First-principles data

C$_{10}$H$_{18}$Br$_2$N$_4$Se$_2$Sn (P$\bar{1}$, no. 2); HSE06+D3(BJ); theoretical energy band gap: 4.37 eV
C$_3$H$_9$IGe (P2$_1$/m, no. 11); rVV10; theoretical energy band gap: 3.84 eV
Pt$_3$ReO$_6$ (Cmmm, no. 65), lattice parameters set to MnPt$_3$O$_6$ values; r2SCAN+rVV10; theoretical energy band gap: 0.00 eV
C$_8$H$_{14}$O$_4$ (P1, no. 1), (010)-plane biaxial strain: -0.5%; HSE06+D3(BJ) (remark: doubtful: the cell may not be fully relaxed); theoretical energy band gap: 6.79 eV
Ag$_4$Pd$_2$Ti (C2/m, no. 12), uniaxial [010] strain of +0.5%; r²SCAN; theoretical energy band gap: 0.00 eV
C$_{12}$H$_{10}$Cl$_2$ZnN$_2$O$_4$ (P$\bar{1}$, no. 2), +3% uniaxial deformation along [100], cell otherwise fixed; DD-PBE0; theoretical energy band gap: 5.43 eV
Zr6SiSb2 (P-62m); HSE06; theoretical energy band gap: 0.00 eV
Mg$_4$CsSbP$_2$ (P4/mmm, no. 123); CAM-B3LYP; theoretical energy band gap: 4.28 eV
Cs2LiInCl6 (Fm-3m); DD-RSH-CAM; theoretical energy band gap: 5.96 eV
Ti3VSi2N2 (P-3m1); HSE06; theoretical energy band gap: 0.00 eV
SbNO (I2$_1$2$_1$2$_1$, no. 24); r2SCANh; theoretical energy band gap: 2.39 eV
AlTi$_2$C MAX phase, +2% uniaxial deformation along [0001], cell otherwise fixed; HSE06; theoretical energy band gap: 0.00 eV [observed: unstrained AlTi2C (MAX phase, P63/mmc): band gap = 0 eV (a metal, no gap)]
Ru$_3$Ba$_2$O$_8$ (C2/m, no. 12); LDA; theoretical energy band gap: 0.00 eV
Sn$_2$Zr$_3$S$_3$Se$_7$ (P3m1, no. 156); HSE06; theoretical energy band gap: 1.28 eV
rock-salt YSe (Fm-3m), +1.6% uniaxial strain along [001]; M06-SX; theoretical energy band gap: 0.00 eV [observed: unstrained YSe (Fm-3m): band gap = 0 eV (a metal, no gap)]
CS$_{14}$ (R$\bar{3}$m, no. 166); r2SCAN0; theoretical energy band gap: 4.31 eV
Bi$_2$GeO$_5$ (Cmc2$_1$, no. 36), (100)-plane biaxial strain: -2%; HSE06; theoretical energy band gap: 3.91 eV [observed: Bi2GeO5 (orthorhombic, Cmc21): optical gap = 3.35 eV (powder, nanostructure, from absorption edge near 370 nm, nanosheet microflowers, UV-vis diffuse reflectance)]
CaGe$_4$O$_9$ (C2, no. 5), (010)-plane biaxial strain: -1%; HSE06; theoretical energy band gap: 5.20 eV
Li$_2$Au$_2$La (I4/mmm, no. 139); HSE06; theoretical energy band gap: 0.00 eV
Cd$_2$AuAg$_3$Ge$_2$S$_4$Se$_4$ (C2, no. 5); HSE06; theoretical energy band gap: 1.47 eV
C6H4BCl3N2Te (C2/m), on the lattice of C6H4BCl3N2Se; HSE06+D3(BJ); theoretical energy band gap: 1.90 eV
wurtzite InAs (P6$_3$mc, no. 186); SCAN; theoretical energy band gap: 0.00 eV [observed: InAs (wurtzite, P63mc): band gap = 0.48 eV (nanostructure, 10 K, polarized photocurrent spectroscopy)]
Al$_2$GaP$_3$ (Cc, no. 9), uniaxial [100] strain of -1%; HSE06; theoretical energy band gap: 2.19 eV
Ir$_5$CrSc$_6$ (Immm, no. 71); BLYP; theoretical energy band gap: 0.00 eV
Al$_2$GaScO$_6$ (P$\bar{3}$m1, no. 164); GW (G0W0@PBE); theoretical energy band gap: 5.47 eV
Ag$_3$NiCo$_3$Ru (P1, no. 1), P1 ordered phase, 43% dissimilar pairs; HSE06; theoretical energy band gap: 0.00 eV
In2O3 (Cmcm); GW (G0W0@r2SCAN); theoretical energy band gap: 1.53 eV [observed: In2O3 (bixbyite, Ia-3): band gap = 2.7 eV (indirect, from optical absorption, approximate)]
KAlTe2 (Cccm); DD-r2SCANH; theoretical energy band gap: 2.95 eV
C$_3$H$_6$N$_{10}$O$_3$ (P1, no. 1), under 8 GPa; HSE06+D3(BJ); theoretical energy band gap: 2.01 eV
C$_{10}$H$_6$Se$_2$ (P$\bar{1}$, no. 2); HSE06+D3; theoretical energy band gap: 3.11 eV
SnNi$_2$Pd$_2$Ge (C2/m, no. 12); HISS; theoretical energy band gap: 0.00 eV
Sc$_6$SeTe$_8$ (P3m1, no. 156), (0001)-plane biaxial strain: +1%; SCAN+rVV10; theoretical energy band gap: 0.82 eV